DFT results

Zn₈SSe₇ (space group P3m1), neutral Se vacancy defect (site 1 of 7), calculated in a cell of 48 atoms / MS0 / theoretical widest gap near the Fermi level: 1.772 eV / theoretical gap between filled and empty levels: 1.772 eV
NaAg2Cl3 (space group I4/mmm) / DFT-r2SCAN / theoretical widest gap near the Fermi level: 1.948 eV / theoretical gap between filled and empty levels: 1.948 eV
Li₂CaHfF₈ (space group I4̄) / DFT-PBEsol / theoretical widest gap near the Fermi level: 7.119 eV / theoretical gap between filled and empty levels: 7.119 eV
Mg₂Cd₄ZnSe₇ (space group R3m), neutral Cd vacancy defect (site 2 of 4), calculated in a cell of 42 atoms / DFT-PBEsol / theoretical widest gap near the Fermi level: 0.826 eV / theoretical gap between filled and empty levels: 0.000 eV
Mg₃Cd₃S₂Se₄ (space group Cm), Br at the Se position (site 2 of 4), 1 in every 12 substituted / DFT-HSE06 / theoretical widest gap near the Fermi level: 2.503 eV / theoretical gap between filled and empty levels: 0.000 eV
rubidium calcium trifluoride (space group P4/mbm) / HISS+SOC / theoretical widest gap near the Fermi level: 9.880 eV / theoretical gap between filled and empty levels: 9.880 eV [observed: RbCaF3 (Pm-3m): band gap 10.9 eV]
RuCd₂C₆N₆ (space group P3̄1m), Ga at the Cd position, 1 in every 6 substituted / DFT-HSE06 / theoretical widest gap near the Fermi level: 2.361 eV / theoretical gap between filled and empty levels: 0.854 eV / net spin moment of the cell: 1 μB / largest spin moment on one atom: 0.298 μB
SiGe (space group P6̄m2), Sn at the Ge position (site 1 of 3), 1 in every 24 substituted / N12 / theoretical widest gap near the Fermi level: 0.334 eV / theoretical gap between filled and empty levels: 0.334 eV [observed: Si0.5Ge0.5 (alloy, amorphous): optical gap 1.45 eV (film, hydrogenated a-Si,Ge:H, about 50 at.% Ge, glow discharge, Tauc plot)]
Na₂ThF₆ (space group P3̄1m), neutral F vacancy defect, calculated in a cell of 27 atoms / DFT-HSE06 / theoretical widest gap near the Fermi level: 6.669 eV / theoretical gap between filled and empty levels: 1.277 eV / net spin moment of the cell: 1 μB / largest spin moment on one atom: 0.127 μB
Cu₂ZnI₄ (space group P4̄2m), Ga at the Zn position, 1 in every 4 substituted / DFT (LDA) / theoretical widest gap near the Fermi level: 0.971 eV / theoretical gap between filled and empty levels: 0.000 eV [observed: Cu2ZnI4 (I-42m): band gap 3.1 eV (film, optical absorption)]
Rb₂KTlI₄ (space group P2/m), neutral antisite K on the Rb sublattice (site 1 of 2), calculated in a cell of 32 atoms / DD-r²SCANH / theoretical widest gap near the Fermi level: 5.529 eV / theoretical gap between filled and empty levels: 5.529 eV
Sc₃In₃Ga₂N₈ (space group P2/m), neutral In vacancy defect (site 2 of 2), calculated in a cell of 32 atoms / N12-SX / theoretical widest gap near the Fermi level: 0.854 eV / theoretical gap between filled and empty levels: 0.000 eV / largest spin moment on one atom: 0.307 μB